When Ni5Ge [P2/m] is calculated with HSE06 (remark: doubtful: the cells may be in different spin or electronic states, so their differences needn't come from the stated change), the DOS near EF (about ±0.4 eV) is 0.278 states/eV per atom. We ran PBEsol on Al6IrRuFe4 [#139] and found that its DOS near EF (about ±0.4 eV) is 0.873 states/eV per atom, its spin polarization ratio near the Fermi energy is -49.99 %, its Hill-averaged shear modulus GH is 116.5 GPa, its modulus of elasticity (Hill average) is 292.0 GPa, its highest Γ-point phonon frequency of the simulation cell is 380.9 cm-1 and its largest atomic spin magnetic moment is 0.812 μB. We ran r2SCAN+SOC on cubic Ti3Sb and found that its DOS near EF (about ±0.4 eV) is 1.402 states/eV per atom. We ran WC on vanadium(III) nitride [#139] (on the lattice of FeN) and found that its DOS near EF (about ±0.4 eV) is 0.767 states/eV per atom. When Pt2MnTa [#69] is calculated with OFR2, the DOS near EF (about ±0.4 eV) is 0.578 states/eV per atom, the spin polarization ratio near the Fermi energy is -36.50 % and the largest atomic spin magnetic moment is 3.184 μB. We ran optB86b-vdW on ZrTi4VN6 [R3] and found that its DOS near EF (about ±0.4 eV) is 0.457 states/eV per atom. When Zr3Mg [#69] is calculated with vdW-DF2, the DOS near EF (about ±0.4 eV) is 1.091 states/eV per atom. When CdZn3Ca4Si4 [#44] is calculated with r2SCAN, the DOS near EF (about ±0.4 eV) is 0.232 states/eV per atom and the highest Γ-point phonon frequency of the simulation cell is 345.2 cm-1. We ran r2SCAN+rVV10 on LaCo2Ge2 [I4/mmm] and found that its DOS near EF (about ±0.4 eV) is 0.748 states/eV per atom. When Cd3Zn2Sn [P4/mmm] is calculated with BEEF-vdW, the DOS near EF (about ±0.4 eV) is 0.383 states/eV per atom. When In3Te2 [C2/m] is calculated with HSE06, the DOS near EF (about ±0.4 eV) is 0.291 states/eV per atom. We ran SCAN on MnPt [P4/mmm] and found that its DOS near EF (about ±0.4 eV) is 0.343 states/eV per atom and its largest atomic spin magnetic moment is 4.022 μB. Experiment gives it an ordered moment of 4.3 μB (powder, for Mn, 295 K, neutron diffraction). We ran HISS on Ca3Ga6BiSb2 [C2/m] and found that its DOS near EF (about ±0.4 eV) is 0.312 states/eV per atom. When AgCd3Pt6 [#6] is calculated with r2SCAN, the DOS near EF (about ±0.4 eV) is 0.505 states/eV per atom, the Hill-averaged shear modulus GH is 52.34 GPa, the modulus of elasticity (Hill average) is 143.4 GPa, the highest Γ-point phonon frequency of the simulation cell is 205.7 cm-1, the enthalpy of mixing ΔH_mix from the R-3m end members Pt3Ag2 and Pt3Cd2 is -16.82 meV/atom and the ν_VRH is 0.370. When Sn4S2Se5Te [#156] is calculated with rVV10, the DOS near EF (about ±0.4 eV) is 0.244 states/eV per atom, the Hill-averaged shear modulus GH is 14.51 GPa, the modulus of elasticity (Hill average) is 38.00 GPa, the single-crystal elastic constant C11 is 82.28 GPa, the single-crystal elastic constant C12 is 31.66 GPa and the single-crystal elastic constant C13 is 20.07 GPa. When Pt3Pd3La4Y2 [#139] (on the lattice of Ca2La4Pd3Pt3) is calculated with r2SCAN, the DOS near EF (about ±0.4 eV) is 0.705 states/eV per atom. When ZnPtNi2N [P4/mmm] is calculated with r2SCAN, the DOS near EF (about ±0.4 eV) is 0.636 states/eV per atom, the Hill-averaged shear modulus GH is 62.92 GPa, the modulus of elasticity (Hill average) is 171.5 GPa, the single-crystal elastic constant C11 is 357.8 GPa, the single-crystal elastic constant C12 is 173.4 GPa and the single-crystal elastic constant C13 is 160.5 GPa. When CaFe2Si2 [Fmmm] is calculated with rVV10, the DOS near EF (about ±0.4 eV) is 0.869 states/eV per atom, the spin polarization ratio near the Fermi energy is -41.14 % and the largest atomic spin magnetic moment is 0.860 μB. We ran r2SCAN on ZrTa2N3 [#194] and found that its DOS near EF (about ±0.4 eV) is 0.354 states/eV per atom. We ran rev-vdW-DF2 on NbTaLu2Se8 [#5] and found that its DOS near EF (about ±0.4 eV) is 0.138 states/eV per atom. When Au9Ti2Hf [#164] is calculated with r2SCAN+D3(BJ), the DOS near EF (about ±0.4 eV) is 0.883 states/eV per atom, the spin polarization ratio near the Fermi energy is 30.92 %, the largest atomic spin magnetic moment is 1.485 μB and the enthalpy of mixing ΔH_mix from the Pm-3m end members TiAu3 and HfAu3 is -3.409 meV/atom. When Al2ZnLaSi [#42] is calculated with HISS, the DOS near EF (about ±0.4 eV) is 0.374 states/eV per atom. We ran LDA on Ir3RuSr8 [#221] (+2% uniaxial strain along [111]) and found that its DOS near EF (about ±0.4 eV) is 0.675 states/eV per atom, its strain-induced change in total energy is 0.465 meV/atom and its longitudinal stress in uniaxial tension (+) or compression (−) is 0.291 GPa. We ran PBEsol on Ge3Sn11 [R3m] and found that its DOS near EF (about ±0.4 eV) is 0.120 states/eV per atom.